## InGa₃P₂Sb₂ in Pm, uniaxially strained by -1.5% along [100]
r²SCAN results
longest center-to-vertex distance in the P coordination polyhedron: 2.518 angstrom
mean ε_trans: 0.254 %

## Au3Cu in Pm-3m, +2.4% shear strain between [110] and [001]
HSE06 results
remark: without LO-TO splitting
highest phonon wavenumber at q = 0 (without LO–TO splitting): 158 cm^-1

## AgBSe₂ in C2/m
PBEsol results
density of states within about 0.2 eV of the Fermi energy: 0.283 states/eV per atom

## In2Al2N3Sb in Pm, +3% biaxial strain in the (100) plane, other dimensions held
PBEsol results
lowest q = 0 optical phonon frequency ν_opt (minus sign if imaginary): 67.32 cm^-1

## TiSi₂C₃ in P3m1, external pressure of 5 GPa
PBEsol results
remark: without LO-TO splitting
highest phonon wavenumber at q = 0 (without LO–TO splitting): 894 cm^-1

## Sr₄ZnCdBi₄ in Cm, (001) in-plane biaxial strain of +3.6%, no out-of-plane cell relaxation
PBEsol results
remark: doubtful: the gap is so narrow that the bands may be crossed or inverted
theoretical bandgap: 0.1 eV

## SrS₂ in Immm
PBEsol results
remark: without LO-TO splitting
highest phonon wavenumber at q = 0 (without LO–TO splitting): 465 cm^-1
experiment: SrS2 (C2/c): highest zone-centre phonon = 474 cm⁻¹ (nanostructure, Raman)

## ZnReO₃ in R3̄
SevenNet-0 (machine-learned potential) results
remark: doubtful: it relaxed to a cell whose proportions differ from the given one's by over 8%
atomic volume: 11 Å³/atom

## AuPd₃In₂ in Amm2, in the AuAg₃In₂ lattice
r²SCAN results
mean nearest-neighbour (NN) spacing: 2.840 angstrom
avg. NN distance at the Pd site (12 neighbors): 2.997 angstrom

## cubic BaCrO₃
r²SCAN results
remark: not the ground state
atomic volume: 12 Å³/atom

## SrAgZn₂Ga in Imm2
r²SCAN results
density of states within about 0.2 eV of the Fermi energy: 0.426 states/eV per atom
directionally averaged bare plasma frequency: 5.282 eV
ρ × λ (directional average): 14.34 10⁻¹⁶ Ω m²

## MgCdS₂ in R3m, (0001) in-plane biaxial strain of +1.5%, no out-of-plane cell relaxation
PBEsol+D3(BJ) results
elastic strain energy: 4.615 meV per atom
direction-averaged in-plane stress σ_ip (positive for tension): 2.047 GPa

## GeAs2Te4 in R-3m, -1.2% biaxial strain in the (0001) plane
LDA (VWN) results
theoretical minimum direct energy gap: 0.319 eV

## SnGe₃Si₂N₈ in R3m
HSE06 results
theoretical minimum direct energy gap: 3.354 eV

## Cs₂GeCl₂I₂ in I4/mmm
PBEsol results
remark: doubtful
average ε_∞: 4.965
mean long-wavelength refractive index: 2.228

## TiN in R3m
r²SCAN-L results
density of states within about 0.2 eV of the Fermi energy: 0.204 states/eV per atom
⟨v_F⟩: 2.516 10⁵ m/s